Calculated properties

Within PW91, orthorhombic CSi2O6 (space group C222) is found to have a V/N of 11.8 Å³/atom.
Within HSE06@PBE, a nanosheet of BiSb3Se6 (biaxially strained in plane by +0.75%) is found to have an EA of 4.80 eV.
orthorhombic CuPF4 (space group Cmmm) (at p = 12 GPa) was studied in RPBE, where its V/N equals 12.1 Å³/atom.
Within GGA-PBE, rhombohedral Cd2AsBr (space group R-3m) is found to have a formation energy of -0.32 eV per atom.
Within GGA-PBEsol, InGaAl2P4 (space group Cm) (-4.5% biaxial strain in the (001) plane) is found to have an a-axis length of 12.46 angstrom, a cell parameter along the b axis of 3.756 angstrom, a c lattice constant of 7.033 angstrom, a mass per unit volume of 3.690 g/cm3, an average distance from each atom to its closest neighbor of 2.334 angstrom and a shortest Ga–neighbor distance in the first coordination shell of 2.296 angstrom.
rock-salt CsF (space group Fm-3m) was studied in PW91, where its hole conductivity effective mass (directional harmonic mean) equals 1.842 m_e.
monoclinic ZrTi3O8 (space group Cm) (+2.4% isotropic strain within the (100) plane) was studied in rigid-ion Morse (force field), where its energy relative to the unstrained structure equals 11.25 meV atom⁻¹ and its mean in-plane stress σ∥ (positive = tensile) equals 5.705 GPa.
tetragonal NaMg2Ta3O10 (space group P4/mmm) was studied in r²SCAN, where its formation energy equals -2.71 eV per atom.
Within GGA-PBEsol, monoclinic V2NPO (space group P2/m) is found to have a formation energy of -1.06 eV per atom.
Within PBE0@PBE, zinc-blende SiGe (space group F-43m) (+1.6% biaxial strain in the (110) plane) is found to have a calculated direct gap Eg,dir of 2.695 eV.
Within rigid-ion Morse (force field), orthorhombic Sr2ZrTiO6 (space group Amm2) (Amm2 symmetry before relaxation) (remark: doubtful) is found to have a V/N of 13.3 Å³/atom.
Within r²SCAN, monoclinic ZrGeSi2O8 (space group C2/m) (+1.6% isotropic strain within the (001) plane) is found to have an a-axis length of 8.912 angstrom, a cell parameter along the b axis of 5.900 angstrom, a c lattice constant of 4.356 angstrom, a mass per unit volume of 5.049 g/cm3, an average distance from each atom to its closest neighbor of 1.832 angstrom and a shortest Ge–neighbor distance in the first coordination shell of 1.885 angstrom.
Within WC, rhombohedral CuBiF4 (space group R-3m) is found to have a calculated direct gap Eg,dir of 0.833 eV.
Within PET-MAD-S 1.6 (machine-learned potential), tetragonal Li3ScF2Cl4 (space group I4/mmm) is found to have a minimum optical phonon frequency ω_min at the Γ point (imaginary modes negative) of -138.4 cm-1.
hexagonal close-packed silver ((0001) biaxial strain, ε∥ = -3%, ε⊥ = 0) was studied in EAM (force field), where its minimum optical phonon frequency ω_min at the Γ point (imaginary modes negative) equals 75.32 cm-1.
trigonal TiSi3O8 (space group P3m1) (+3% isotropic strain within the (10-10) plane) was studied in r²SCAN (remark: doubtful), where its CBM effective mass equals 5.84 m_e.
orthorhombic Pt2GeSi (space group Pmn2_1) was studied in PET-OMAD-S (machine-learned potential), where its V/N equals 15.5 Å³/atom.
GaAl3As4 (space group Amm2) (+1.5% uniaxial strain along [100]) was studied in DFT-LDA, where its calculated direct gap Eg,dir equals 0.857 eV. Measurements on unstrained Ga0.25Al0.75As (alloy, F-43m) find a smallest direct gap of 2.42 eV (300 K, Schottky barrier photoresponse).
Within GGA-PBEsol, tetragonal lanthanum vanadate (space group I4_1/amd) (+1% isotropic strain within the (100) plane) is found to have a calculated direct gap Eg,dir of 3.006 eV.
cubic Pt7Sb (space group Fm-3m) was studied in GGA-PBEsol, where its speed of sound (longitudinal, polycrystalline) equals 3.961 km/s, its polycrystalline transverse sound velocity equals 1.470 km/s and its Debye temperature (elastic) equals 198.6 K.
orthorhombic vanadium dioxide (space group Pmc2_1) (at p = 3 GPa) was studied in r²SCAN (remark: not the ground state; doubtful: the cells may differ in a second way, such as a distortion that only some of them made, so their differences needn't come from the stated change), where its electronic DOS in a window of about ±0.4 eV centered on the Fermi energy equals 0.498 states/eV per atom, its spin polarization ratio near the Fermi energy equals 3.37 % and its maximum local spin moment equals 0.904 μB.
cubic Ru3Si (space group Fm-3m) (lattice fixed to that of Fe3Si) was studied in GGA-PBEsol, where its average Fermi velocity equals 2.642 10⁵ m/s, its orientationally averaged unscreened plasma frequency equals 5.463 eV and its directionally averaged resistivity–mean free path product equals 5.476 10⁻¹⁶ Ω m².
A sheet of SnSSe was studied in DFT-LDA (remark: doubtful), where its ionization energy equals 6.43 eV.
AlAs (space group F-43m) (on the lattice of AlP) was studied in GGA-PBE, where its mean high-frequency relative permittivity equals 8.965, its n∞ (orientational average) equals 2.994 and its birefringence n∥ − n⊥ relative to the optic axis equals 0.000. In the lab, unstrained AlAs (F-43m) shows an electronic permittivity of 8.16 and a refractive index of 3.2 (300 K).